Simulation summary

intermetallic Hf6GaPb in Fm-3m, cubic by r2SCAN -> magnetic moment 0.00 μB/atom
KNiO2 in P41212 by HSE06 -> magnetic moment 0.00 μB/atom
TiW2O7 in C2/c by HSE06+D3 -> magnetic moment 0.20 μB/atom
FeCoAl4 in P4/mmm by PBEsol (remark: the magnetic order is undecided) -> magnetic moment 0.06 μB/atom
Ni14Mn3Fe6Si7O40 in Cm, monoclinic by r2SCAN -> magnetic moment 0.60 μB/atom
bismuth ruthenium oxide BiRu2O5 in Pnn2, orthorhombic by r2SCAN+rVV10 -> magnetic moment 0.00 μB/atom
bismuth gallium titanium sulfide BiGaTiS5 in P2_1/c, monoclinic by r2SCAN+rVV10 -> magnetic moment 0.00 μB/atom
Cd2OTe in I-42d, tetragonal by r2SCAN -> magnetic moment 0.00 μB/atom
copper metasilicate in Pnma, orthorhombic by r2SCAN+U (remark: the magnetic order is undecided) -> magnetic moment 0.10 μB/atom
intermetallic Cu2CoSn in Fm-3m, cubic by r2SCAN -> magnetic moment 0.00 μB/atom
cobalt indium silicide Co2In2Si3 in P-3m1, trigonal by r2SCAN -> magnetic moment 0.00 μB/atom
lanthanum gold sulfide LaAuS in P4/nmm, tetragonal by r2SCAN+rVV10 -> magnetic moment 0.00 μB/atom
LaNiInRuO6 in P4_2, tetragonal by r2SCAN+U -> magnetic moment 0.00 μB/atom
Al7C in P321 by r2SCAN -> magnetic moment 0.00 μB/atom
Ta4W in I4/m by r2SCAN -> magnetic moment 0.00 μB/atom
bismuth cobalt gallium oxide BiCo2GaO5 in Pbca, orthorhombic by r2SCAN+U+rVV10 -> magnetic moment 0.00 μB/atom
Ga2TaO5 in Pc by r2SCAN -> magnetic moment 0.00 μB/atom
ruthenium niobium oxide RuNbO5 in P2/c, monoclinic by r2SCAN+rVV10 -> magnetic moment 0.00 μB/atom
gallium titanium oxide GaTi3O6 in Pm, monoclinic by r2SCAN+U -> magnetic moment 0.00 μB/atom
2H-cuprous ferrite in P6_3/mmc, hexagonal by r2SCAN+U -> magnetic moment 0.00 μB/atom [observed: CuFeO2 (delafossite, rhombohedral, R-3m): saturation moment per atom = 1.25 μB (powder, in a saturating field, 8 K, pulsed-field magnetization)]
fcc cobalt monohydride by r2SCAN -> magnetic moment 0.00 μB/atom
Ni2Sb2Te5 in P3, trigonal by r2SCAN+rVV10 -> magnetic moment 0.00 μB/atom
TiCO3 in Cmmm, orthorhombic by r2SCAN+U+rVV10 -> magnetic moment 0.00 μB/atom
strontium lanthanum oxide Sr2LaO3 in P-3m1, trigonal by r2SCAN -> magnetic moment 0.00 μB/atom
neodymium palladium hydride NdPd3H4 in P-4n2, tetragonal by r2SCAN+rVV10 (remark: 4f moments left out) -> magnetic moment 0.00 μB/atom
strontium cobalt nitride SrCoN in I4/mmm, tetragonal by r2SCAN -> magnetic moment 0.00 μB/atom
actinium nickel manganese oxide Ac4NiMn3O12 in R-3, rhombohedral by r2SCAN+U -> magnetic moment 0.65 μB/atom
mercury tungsten oxide Hg5W18O54 in P-62m, hexagonal by r2SCAN -> magnetic moment 0.00 μB/atom
titanium chromium iron nitride Ti6CrFe5N2 in Imma, orthorhombic by r2SCAN -> magnetic moment 0.43 μB/atom
vanadium manganese carbide VMn7C2 in P4/mmm, tetragonal by r2SCAN -> magnetic moment 0.89 μB/atom
BaTeO2(SO4) in P21/c by r2SCAN -> magnetic moment 0.00 μB/atom
TiGeNbTe4 in P1, triclinic by r2SCAN+rVV10 -> magnetic moment 0.00 μB/atom